First-principles data

According to LDA, GeSiN2O (space group P21) ((001) plane strained biaxially by -1.2%) has a computed electronic band gap of 4.01 eV.
At the r2SCAN level, AgAlSeS (space group I212121) shows a computed electronic band gap of 2.08 eV.
At the PBE+D4 level, CaCdAsI (space group Pmm2) shows a computed electronic band gap of 1.11 eV.
According to GW (G0W0 from PBE), HfSiO4 (space group I-4m2) (-1.5% biaxial strain in the (001) plane) has a computed electronic band gap of 6.16 eV. As measured, unstrained HfSiO4 (amorphous) has a band gap of 6.0 eV.
According to PBEsol, Ta2Al3C4 (space group P63/mmc) (lattice fixed to that of Zr2Al3C4) has a computed electronic band gap of 0.00 eV.
According to HSE06@PBE, ordered In0.5Al0.5Sb (space group R3m) has a computed electronic band gap of 0.78 eV.
At the HSE06 level, ordered Mg0.5Zn0.5O (space group P3m1) ((0001) plane strained biaxially by +1.5%) shows a computed electronic band gap of 3.39 eV. Experimentally, Mg0.5Zn0.5O (alloy, P63mc) has a band gap of 4.5 eV (film).
At the r2SCAN+rVV10 level, TiSeTe (space group Pm) shows a computed electronic band gap of 0.00 eV.
According to HSE06, a two-dimensional structure of ordered AlSe0.5S0.5 has a computed electronic band gap of 2.87 eV.
According to HSE06@PBE, Al2TaNbO8 (space group Pnc2) ((100) plane strained biaxially by +0.75%) has a computed electronic band gap of 4.93 eV.
According to HSE06, indium monophosphide has a computed electronic band gap of 1.29 eV. As measured, InP (F-43m) has a band gap of 1.3 eV (p-type).
According to r2SCAN, Nb2MnCoSb2 (space group R3m) (uniaxial strain ε = +3% along [11-20]) has a computed electronic band gap of 0.40 eV.
At the PBE0 level, AgBiPCl (space group Pmn21) (-0.75% uniaxial strain along [100]) shows a computed electronic band gap of 1.59 eV.
According to LDA, MgPbO3 (space group R3c) has a computed electronic band gap of 0.86 eV.
According to LDA, Si2GeN4 (space group P21/m) (uniaxial strain ε = -1% along [100]) has a computed electronic band gap of 3.79 eV.
At the PBEsol level, TaW2 (space group Fmmm) (uniaxial strain ε = -0.75% along [010]) shows a computed electronic band gap of 0.00 eV.
At the PBE0@PBE level, ordered MoS1.5Se0.5 (space group P21/m) (uniaxial strain ε = +1% along [010]) shows a computed electronic band gap of 1.84 eV. As measured, MoS1.5Se0.5 (alloy, P63/mmc) has an optical gap of 1.79 eV (1 layer, photoluminescence).
According to LDA, cubic aluminium trifluoride ((001)-plane biaxial strain: -3%, cell clamped out of plane) has a computed electronic band gap of 7.99 eV. Experiment gives unstrained AlF3 (R-3c) a band gap of 11.0 eV (approximate value).
According to HSE06@PBE, LiTaO3 (space group R-3c) (-2% uniaxial strain along [0001]) (remark: doubtful: the step to a band edge, which was taken from another method's bands, may not hold here) has a computed electronic band gap of 5.16 eV. Measurements on unstrained LiTaO3 (R3c) find a band gap of 4.7 eV.
According to PW91, zero-dimensional perovskite Cs4PbI6 has a computed electronic band gap of 3.43 eV. Measurements on Cs4PbI6 (R-3c) find an optical gap of 3.38 eV (optical absorption).
According to HSE06@PBE, yttrium orthotantalate (space group P21) ((001) plane strained biaxially by +1%) has a computed electronic band gap of 4.97 eV. Experimentally, unstrained YTaO4 (phase not stated) has an optical gap of 5.1 eV (absorbance spectrum).
According to LDA, GePb6C (space group Pm) has a computed electronic band gap of 0.00 eV.
According to HSE06@PBE, ordered MgS0.5Se0.5 (space group P3m1) has a computed electronic band gap of 3.68 eV.
According to PBE0@PBE, InTaO4 (space group Cmmm) (-2% biaxial strain in the (100) plane) has a computed electronic band gap of 5.00 eV.
At the HSE06@PBE level, Al3P2As (space group Imm2) (uniaxial strain ε = -2.25% along [001]) shows a computed electronic band gap of 2.01 eV.
According to r2SCANh, ScGaB2N4 (space group P-42m) (+1.6% axial strain along [110] at fixed cross-section) has a computed electronic band gap of 3.42 eV.
At the HSEsol level, ordered AlP0.5As0.5 (space group R3m) shows a computed electronic band gap of 2.01 eV.
At the PBE level, ordered In0.5Al0.5N (space group P3m1) shows a computed electronic band gap of 0.96 eV. In the lab, In0.5Al0.5N (alloy, wurtzite, P63mc) shows an optical gap of 2.56 eV (film, sputtered on sapphire, degenerate n-type 10^20-10^21 cm-3, Burstein-Moss shifted).
According to revPBE, tetragonal lead(II) titanate (space group P4mm) ((100) plane strained biaxially by -1.2%) has a computed electronic band gap of 1.98 eV.
At the AM05 level, HfGe2TiO8 (space group C2/m) ((010) plane strained biaxially by -2%) shows a computed electronic band gap of 1.47 eV.
At the HSEsol level, LaCuSTe (space group P21/c) ((010) plane strained biaxially by -1.5%) shows a computed electronic band gap of 0.99 eV.
At the r2SCAN level, Ta2V2CN3 (space group P-6m2) shows a computed electronic band gap of 0.00 eV.